{"compound": "Pd6NiAg", "space_group": "P4/mmm, no. 123", "system": "ε_[001] = +1%, uniaxial", "method": "MACE-MPA-0 (machine-learned potential)", "atomic volume [Å3/atom]": 15}
{"compound": "CdSn4Se5", "space_group": "I4/m, no. 87", "system": "under 4.5 GPa pressure", "method": "r²SCAN", "atomic volume [Å3/atom]": 25}
{"compound": "MnCoP", "space_group": "P-62m, no. 189", "method": "HSE06", "remark": "doubtful", "atomic volume [Å3/atom]": 12, "experiment": "MnCoP (Pnma): volume 11.63 Å³/atom (diffraction)"}
{"compound": "SrCd3Al2", "space_group": "P6/mmm, no. 191", "method": "PBEsol+D3(BJ)", "atomic volume [Å3/atom]": 22}
{"compound": "Tl2GeTe", "space_group": "I-42d, no. 122", "method": "PET-OMat-S (machine-learned potential)", "atomic volume [Å3/atom]": 37}
{"compound": "CoPd5Si3", "space_group": "I-4m2, no. 119", "method": "HSE06", "atomic volume [Å3/atom]": 15}
{"compound": "Cd2Zn2Se3Te", "space_group": "P3m1, no. 156", "method": "PET-MAD-S 1.6 (machine-learned potential)", "atomic volume [Å3/atom]": 27}
{"compound": "In8As7Sb", "space_group": "R3, no. 146", "system": "ε_[11-20] = +3%, uniaxial", "method": "PBEsol", "atomic volume [Å3/atom]": 27}
{"compound": "Pb4AgAuO6", "space_group": "Cmcm, no. 63", "system": "under 20 GPa pressure", "method": "r²SCAN", "atomic volume [Å3/atom]": 14}
{"compound": "Au4Ga4Se7Te", "space_group": "P3m1, no. 156", "method": "r²SCAN+D3(BJ)", "atomic volume [Å3/atom]": 26}
{"compound": "Mg2HfGeO6", "space_group": "R3", "method": "HSE06", "atomic volume [Å3/atom]": 10}
{"compound": "Zn3CdHgSeTe4", "space_group": "Pm, no. 6", "method": "r²SCAN", "atomic volume [Å3/atom]": 30}
{"compound": "tetragonal CHN", "system": "under 1 GPa pressure", "method": "HSE06+D3", "atomic volume [Å3/atom]": 12}
{"compound": "NiInSn", "space_group": "R3m", "method": "PBEsol", "atomic volume [Å3/atom]": 20}
{"compound": "Hf4CoP", "space_group": "P4/mcc, no. 124", "system": "ε_[001] = -0.75%, uniaxial", "method": "PBEsol", "atomic volume [Å3/atom]": 17}
{"compound": "Sr2SiCN4", "space_group": "C2/m, no. 12", "system": "ε_biax = -1.6% in the (001) plane", "method": "MACE-MPA-0 (machine-learned potential)", "atomic volume [Å3/atom]": 19}
{"compound": "Hf2ZrN2", "space_group": "R3m, no. 160", "system": "under 5 GPa pressure", "method": "PBEsol", "atomic volume [Å3/atom]": 13}
{"compound": "Ti2SnPtS8", "space_group": "P3m1, no. 156", "system": "ε_biax = -0.8% in the (0001) plane", "method": "GFN1-xTB (tight binding)", "remark": "doubtful: it relaxed to a cell whose proportions differ from the given one's by over 8%", "atomic volume [Å3/atom]": 17}
{"compound": "C3H5AuClN", "space_group": "P21/m", "method": "r²SCAN+D3(BJ)", "atomic volume [Å3/atom]": 12}
{"compound": "BaLaS2F", "space_group": "P4/nmm", "method": "PET-MAD-S 1.6 (machine-learned potential)", "atomic volume [Å3/atom]": 26}
{"compound": "Pb4Zn2Se3Te3", "space_group": "C2/m, no. 12", "system": "under 6 GPa pressure", "method": "PBEsol", "atomic volume [Å3/atom]": 25}
{"compound": "Co2AuCuSn4", "space_group": "P-3m1", "method": "PET-OMat-S (machine-learned potential)", "atomic volume [Å3/atom]": 19}
{"compound": "Cu2HgSiS4", "space_group": "I-42m, no. 121", "system": "under 4 GPa pressure", "method": "PET-MAD-S 1.6+D3(BJ) (machine-learned potential)", "atomic volume [Å3/atom]": 18}
{"compound": "La2YIn3Se6", "space_group": "C2/m, no. 12", "method": "r²SCAN", "atomic volume [Å3/atom]": 31}
{"compound": "MoCo4Ga3", "space_group": "P4/mmm, no. 123", "method": "r²SCAN", "atomic volume [Å3/atom]": 12}
{"compound": "Sc4PtZnAlGa", "space_group": "R3m, no. 160", "method": "PET-OMat-S (machine-learned potential)", "atomic volume [Å3/atom]": 19}
{"compound": "Zr5Ru4In", "space_group": "P4/mmm, no. 123", "method": "r²SCAN", "atomic volume [Å3/atom]": 18}
{"compound": "HfGeO4", "space_group": "Cmmm, no. 65", "system": "ε_biax = -2.4% in the (100) plane", "method": "HSE06", "atomic volume [Å3/atom]": 10, "experiment": "unstrained HfGeO4 (I41/a): volume 10.34 Å³/atom (diffraction)"}
{"compound": "C4H12F4O2S2Sn2", "space_group": "P-1, no. 2", "method": "r²SCAN+D3(BJ)-ATM", "atomic volume [Å3/atom]": 12, "experiment": "volume 11.90 Å³/atom (100 K, diffraction)"}
{"compound": "BaPtGe2", "space_group": "R-3m, no. 166", "method": "PBEsol", "atomic volume [Å3/atom]": 23}
{"compound": "Hg8S6TeSe", "space_group": "Pm", "method": "Stillinger-Weber (force field)", "atomic volume [Å3/atom]": 26}
{"compound": "ZnSnO3", "space_group": "R-3c, no. 167", "method": "rigid-ion Morse (force field)", "atomic volume [Å3/atom]": 11}